{"formula": "GaTaCGe", "sg": "R3m", "xc": "RPBE", "DOS near EF (about ±0.2 eV) [states/eV per atom]": 0.383, "Fermi velocity averaged over the Fermi surface [10⁵ m/s]": 6.850}
{"formula": "TiMo2S6", "case": "sheet", "xc": "DFT (PBEsol)", "DOS near EF (about ±0.2 eV) [states/eV per atom]": 0.225}
{"formula": "Hf₂P", "sg": "P-62m, hexagonal", "case": "-3% (0001) biaxial strain", "xc": "MS2", "remark": "doubtful", "DOS near EF (about ±0.2 eV) [states/eV per atom]": 0.447}
{"formula": "PbCrSr₂O₆", "sg": "Fm-3m, cubic", "xc": "r²SCAN+rVV10", "DOS near EF (about ±0.2 eV) [states/eV per atom]": 0.480, "spin polarisation near the Fermi level [%]": 100, "largest on-site spin moment [Bohr magnetons]": 2.073}
{"formula": "TaNb₂TiC₄", "sg": "P2/m, monoclinic", "case": "uniaxial [100] strain of +3%", "xc": "LAK", "DOS near EF (about ±0.2 eV) [states/eV per atom]": 0.331}
{"formula": "In2Cu", "sg": "Fm-3m", "case": "+1.6% uniaxial strain along [001], other dimensions held", "xc": "DFT (PBEsol)", "DOS near EF (about ±0.2 eV) [states/eV per atom]": 0.344, "Fermi velocity averaged over the Fermi surface [10⁵ m/s]": 12.62, "energy difference ΔE with respect to the unstrained lattice [meV/atom]": 2.009, "uniaxial normal stress (compression negative) [GPa]": 1.911}
{"formula": "Ni₆PtPd", "sg": "P4/mmm, tetragonal", "xc": "DFT (PBEsol)", "DOS near EF (about ±0.2 eV) [states/eV per atom]": 1.577, "spin polarisation near the Fermi level [%]": -68.58, "largest on-site spin moment [Bohr magnetons]": 0.771}
{"formula": "CoFeB₂", "sg": "Pmc2₁, orthorhombic", "xc": "DFT (PBEsol)", "DOS near EF (about ±0.2 eV) [states/eV per atom]": 0.582, "spin polarisation near the Fermi level [%]": -63.23, "largest on-site spin moment [Bohr magnetons]": 1.009}
{"formula": "monoclinic tungsten diphosphide", "xc": "DFT-LDA", "DOS near EF (about ±0.2 eV) [states/eV per atom]": 0.261}
{"formula": "Al₂Ni₃Ti₃", "sg": "Pm, monoclinic", "case": "+1% (001) biaxial strain", "xc": "r²SCAN+rVV10", "DOS near EF (about ±0.2 eV) [states/eV per atom]": 0.856}
{"formula": "NbInS₃", "case": "isolated sheet, in-plane εxx = εyy = -0.75%", "xc": "DFT (PBE)", "remark": "doubtful", "DOS near EF (about ±0.2 eV) [states/eV per atom]": 0.370}
{"formula": "NiPt₂Fe", "sg": "P4/mmm, tetragonal", "case": "shear strain of +0.75% between the [100] and [001] directions", "xc": "DFT-LDA", "DOS near EF (about ±0.2 eV) [states/eV per atom]": 0.937, "Fermi velocity averaged over the Fermi surface [10⁵ m/s]": 3.317, "spin polarisation near the Fermi level [%]": -52.56, "largest on-site spin moment [Bohr magnetons]": 2.991, "energy difference ΔE with respect to the unstrained lattice [meV/atom]": 0.296, "σ_shear [GPa]": 0.967}
{"formula": "NbTiSi₂", "sg": "Immm, orthorhombic", "case": "uniaxial [010] strain of -3.6%", "xc": "DFT (PBEsol)", "DOS near EF (about ±0.2 eV) [states/eV per atom]": 0.554, "Fermi velocity averaged over the Fermi surface [10⁵ m/s]": 5.140, "energy difference ΔE with respect to the unstrained lattice [meV/atom]": 8.591, "uniaxial normal stress (compression negative) [GPa]": -4.702}
{"formula": "HfZrVN3", "sg": "I4mm", "xc": "DFT (r2SCAN)", "DOS near EF (about ±0.2 eV) [states/eV per atom]": 0.333, "spin polarisation near the Fermi level [%]": 37.15}
{"formula": "titanium aluminide (TiAl)", "sg": "P-6m2, hexagonal", "xc": "DFT (PBEsol)", "DOS near EF (about ±0.2 eV) [states/eV per atom]": 1.218, "Fermi velocity averaged over the Fermi surface [10⁵ m/s]": 3.001}
{"formula": "γ′-GaNi₃", "case": "cell parameters taken from Ni₃Si", "measured": "unstrained GaNi3 (Pm-3m): C11 191.1 GPa (rectangular parallelepiped resonance)", "xc": "DFT (PBE)", "DOS near EF (about ±0.2 eV) [states/eV per atom]": 0.884, "Fermi velocity averaged over the Fermi surface [10⁵ m/s]": 2.449, "spin polarisation near the Fermi level [%]": -41.27, "Voigt–Reuss–Hill shear modulus [GPa]": 94.14, "E_VRH [GPa]": 250.4, "second-order elastic constant C11 [GPa]": 311.1}
{"formula": "ordered InTe₀.₅S₀.₅", "sg": "R-3m, rhombohedral", "case": "P = 1 GPa", "xc": "DFT (PBE)", "DOS near EF (about ±0.2 eV) [states/eV per atom]": 0.508, "Fermi velocity averaged over the Fermi surface [10⁵ m/s]": 6.979}
{"formula": "Nb₃W", "sg": "P4/mmm, tetragonal", "xc": "DFT (r2SCAN)", "DOS near EF (about ±0.2 eV) [states/eV per atom]": 1.091}
{"formula": "PbLaLiP₂", "sg": "Pmmm, orthorhombic", "xc": "DFT (PBE)", "DOS near EF (about ±0.2 eV) [states/eV per atom]": 0.296}
{"formula": "PbZn", "sg": "Pm-3m, cubic", "xc": "DFT (PBE)", "DOS near EF (about ±0.2 eV) [states/eV per atom]": 0.480, "Fermi velocity averaged over the Fermi surface [10⁵ m/s]": 11.98, "Voigt–Reuss–Hill shear modulus [GPa]": 3.59, "E_VRH [GPa]": 10.47, "second-order elastic constant C11 [GPa]": 48.25, "second-order elastic constant C12 [GPa]": 40.00}
{"formula": "IrCo3", "sg": "Pm-3m", "xc": "DFT (PBEsol)", "DOS near EF (about ±0.2 eV) [states/eV per atom]": 1.431}
{"formula": "CrMoSr₂O₆", "sg": "P4/mmm, tetragonal", "xc": "DFT-LDA", "remark": "not the ground state", "DOS near EF (about ±0.2 eV) [states/eV per atom]": 0.410, "spin polarisation near the Fermi level [%]": 38.70, "largest on-site spin moment [Bohr magnetons]": 2.036}
{"formula": "ScAuO₂", "sg": "P4mm, tetragonal", "xc": "PBE+D3(BJ)", "DOS near EF (about ±0.2 eV) [states/eV per atom]": 0.378, "Fermi velocity averaged over the Fermi surface [10⁵ m/s]": 2.189}
{"formula": "Co3Pt2Cu3", "sg": "P-4m2", "case": "+2.25% uniaxial strain along [001]", "xc": "BLYP", "DOS near EF (about ±0.2 eV) [states/eV per atom]": 1.042, "spin polarisation near the Fermi level [%]": -64.39, "largest on-site spin moment [Bohr magnetons]": 1.726}
{"formula": "Nb₆CN₂", "sg": "P-3m1, trigonal", "case": "(0001)-plane biaxial strain: -3%, cell clamped out of plane", "xc": "DFT (PBE)", "remark": "doubtful: the average over energy may be far from the value at the Fermi level itself, and can even change the other way", "DOS near EF (about ±0.2 eV) [states/eV per atom]": 0.430}
{"formula": "niobium ditelluride (NbTe₂)", "case": "isolated sheet, cell parameters taken from MoTe₂", "xc": "DFT-LDA", "DOS near EF (about ±0.2 eV) [states/eV per atom]": 1.223}
{"formula": "Sn₂FeMn₅", "sg": "Amm2, orthorhombic", "case": "+1.2% (010) biaxial strain", "xc": "DFT (r2SCAN)", "DOS near EF (about ±0.2 eV) [states/eV per atom]": 0.835, "spin polarisation near the Fermi level [%]": -33.97, "largest on-site spin moment [Bohr magnetons]": 3.149}
{"formula": "Ni₆BSi₂", "sg": "P-62m, hexagonal", "xc": "DFT (PBEsol)", "DOS near EF (about ±0.2 eV) [states/eV per atom]": 0.441}
{"formula": "In₂PBi", "sg": "R3m, rhombohedral", "case": "-2.4% [11-20] uniaxial strain, lateral dimensions fixed", "xc": "vdW-DF", "DOS near EF (about ±0.2 eV) [states/eV per atom]": 0.200, "Fermi velocity averaged over the Fermi surface [10⁵ m/s]": 3.584, "energy difference ΔE with respect to the unstrained lattice [meV/atom]": 3.289, "uniaxial normal stress (compression negative) [GPa]": -1.304}
{"formula": "ReSSe", "sg": "P-3m1, trigonal", "case": "+2% (0001) biaxial strain", "xc": "PBE+D3(BJ)", "DOS near EF (about ±0.2 eV) [states/eV per atom]": 0.708, "⟨σ∥⟩ (tension positive) [GPa]": 1.754}
{"formula": "CuLaRbO₃", "sg": "Imm2, orthorhombic", "case": "P = 4 GPa", "xc": "revTPSS", "DOS near EF (about ±0.2 eV) [states/eV per atom]": 0.146}
{"formula": "Cr₂Nb₃N₅", "sg": "C2/m, monoclinic", "case": "+3.6% (100) biaxial strain", "xc": "DFT (PBEsol)", "DOS near EF (about ±0.2 eV) [states/eV per atom]": 0.505, "spin polarisation near the Fermi level [%]": 20.09, "largest on-site spin moment [Bohr magnetons]": 2.841}